Simulation summary

* orthorhombic NiYB2 (Amm2), uniaxial strain ε = +1.5% along [100]: DFT-r2SCAN cell length a 3.885 Å, cell length b 4.776 Å, c-axis length 5.934 Å, mass per unit volume 5.104 g cm⁻³, mean NN distance 1.970 Å, min. Y–1NN distance 2.738 Å
* trigonal ZnMg2As2 (P3m1), ε_biax = -2.25% in the (0001) plane, all other strains zero: DFT-r2SCAN mean NN distance 2.562 Å, min. Zn–1NN distance 2.494 Å, maximum distance from Zn to its first-shell neighbors 2.919 Å
* monoclinic AuRbCsSb (P21/m), at the lattice parameters of CsRbAgSb: DFT-r2SCAN softest optical mode frequency at q = 0 (negative if unstable) 31.17 cm⁻¹
* Ru2Ni (I4/mmm): DFT-HSE06 θD from the mean sound velocity 495.8 K
* MgTe (F-43m), +2.4% biaxial strain in the (001) plane: DFT-PBEsol calculated band gap Eg 2.19 eV; vs measured: unstrained MgTe (F-43m): band gap 3.6 eV
* rhombohedral Pt3NiAs8 (R-3): SevenNet-l3i5 (machine-learned potential) bulk modulus B 132 GPa
* orthorhombic MoTi3C2N2 (Cmmm): DFT-r2SCAN bulk resistivity at room temperature 33.1 μΩ-cm
* Na2InBiCl6 (R3): DFT-r2SCAN cell length a 7.212 Å, c-axis length 19.35 Å, mass per unit volume 3.329 g cm⁻³, mean NN distance 2.778 Å